Simulation summary

Compound	Symmetry	System	Functional	Result	experiment
Cs4Sb2I3Cl9	P4mm, #99	-	HSEsol	calculated least direct gap 0.81 eV; calculated band gap with spin-orbit coupling 0.69 eV; density 3.91 g/cm³; energy above competing phases 33 meV/atom	-
pyrite PtP2	-	-	DFT-HSE06	calculated least direct gap 2.15 eV; calculated band gap with spin-orbit coupling 1.73 eV	-
InS	P63/mmc	-	r²SCAN+rVV10	calculated least direct gap 1.25 eV	InS (orthorhombic, Pnnm): smallest direct gap 2.58 eV (single crystal, 10 K, optical absorption)
Sb2SiS5	I4mm	-	r²SCAN+rVV10	calculated least direct gap 0.26 eV	-
GeIrO3	P-31m, #162	-	DFT-r2SCAN	calculated least direct gap 1.16 eV	-
wurtzite ZnTe	P63mc, #186	-	DFT-HSE06	calculated least direct gap 2.35 eV; calculated band gap with spin-orbit coupling 2.03 eV	ZnTe (P63mc): band gap 2.3 eV (nanostructure, micro-photoluminescence of single nanowires at room temperature)
Cu2TiO4	P-1	-	DFT-r2SCAN	calculated least direct gap 1.22 eV	-
Ba2Sb2Te5	P21, #4	-	HSEsol	calculated least direct gap 0.80 eV; calculated band gap with spin-orbit coupling 0.40 eV; density 5.99 g/cm³; energy above competing phases 23 meV/atom	-
LaBi2ScO6	P4/mmm, #123	-	r²SCAN+rVV10	calculated least direct gap 2.10 eV	-
CON2S2	C2/c, #15	-	DFT-HSE06	calculated least direct gap 1.57 eV	-
YMoSe3	P21/c	no spin	r²SCAN+rVV10	calculated least direct gap 0.53 eV	-
FeV(BO3)2	P21/c, #14	-	r²SCAN+U	calculated least direct gap 1.53 eV	-
Cs26Al2P6Te7	P-3, #147	-	DFT-HSE06	calculated least direct gap 1.26 eV	-
Li6ZnV3O3H6F23	R3, #146	-	DFT-HSE06	calculated least direct gap 5.53 eV; density 1.89 g/cm³; energy above competing phases 43 meV/atom	-
hexagonal CsMgCl3	P63/mmc	-	DFT-HSE06	calculated least direct gap 6.66 eV	band gap 8.5 eV
In4Ga3P3Se6	F222, #22	-	DFT-HSE06	calculated least direct gap 1.32 eV	-
C2NF3	R3m, #160	-	HSE06+D3	calculated least direct gap 9.13 eV; density 1.70 g/cm³; energy above competing phases 359 meV/atom	-
Lu2MoO5	P4/m, #83	-	DFT-HSE06	calculated least direct gap 1.51 eV	-
La6O8(O2)	C2/m, #12	-	DFT-r2SCAN	calculated least direct gap 4.12 eV	-
SrGa2O3Cl2	P-3	-	r²SCANh	calculated least direct gap 4.21 eV; calculated band gap with spin-orbit coupling 3.92 eV; density 4.35 g/cm³; energy above competing phases 47 meV/atom	-
TiGeNOF9	P213, #198	-	DFT-HSE06	calculated least direct gap 5.20 eV	-
SrAuSF	Cmme, #67	-	DFT-HSE06	calculated least direct gap 1.93 eV	-
Cu2TiO3	C2/m, #12	-	r²SCANh	calculated least direct gap 1.63 eV; density 5.39 g/cm³; energy above competing phases 65 meV/atom	-
Cs2Pt3Se4	Fmmm	-	HSEsol	calculated least direct gap 2.37 eV; density 7.46 g/cm³; energy above competing phases -37 meV/atom	-
SiNBr	Pca21	-	rev-vdW-DF2	calculated least direct gap 4.16 eV	-
Ba2Si(BF4)2F6	C2/m, #12	-	DFT-r2SCAN	calculated least direct gap 8.84 eV	-
CsLiMgH4	P63mc, #186	-	DFT-r2SCAN	calculated least direct gap 3.62 eV	-
YCu3O6	P21/c, #14	-	DFT-r2SCAN	calculated least direct gap 1.07 eV	-
Cu3Te4Cl4	Cmce, #64	-	DFT-HSE06	calculated least direct gap 1.11 eV; calculated band gap with spin-orbit coupling 1.10 eV	-
AlB3N4	P-43m, #215	-	DFT-HSE06	calculated least direct gap 4.95 eV	-
Ni2Mo3O8	P63mc, #186	-	DFT-HSE06	calculated least direct gap 2.89 eV; density 6.30 g/cm³	-
Ga2GeTe3	R3m, #160	-	DFT-HSE06	calculated least direct gap 0.73 eV; calculated band gap with spin-orbit coupling 0.20 eV	-